Calculated properties

| formula | space group | functional | volume [Å³/atom] | lab value |
|---|---|---|---|---|
| ZnMgSi2O6 | R3 | DFT-PBE | 9.2 | - |
| GaInNAs | R3m | DFT-PBE | 19.7 | - |
| Ag4La3Li | Im-3m | PW91 | 25.4 | - |
| CsRbSnBr2Cl4 | I-4m2 | SevenNet-0 (machine-learned potential) | 35.0 | - |
| Sc2O3 | R-3c | DFT-PBE | 11.9 | Sc2O3 (Ia-3): volume = 11.89 Å³/atom (296 K, diffraction) |
| Ga3P2As | Imm2 | PET-MAD-S 1.6+D3(BJ) (machine-learned potential) | 20.7 | - |
| CrGe2Se3 | Immm | DFT-r2SCAN | 21.0 | - |
| AlInGa2O6 | Cm | SevenNet-l3i5 (machine-learned potential) | 11.4 | - |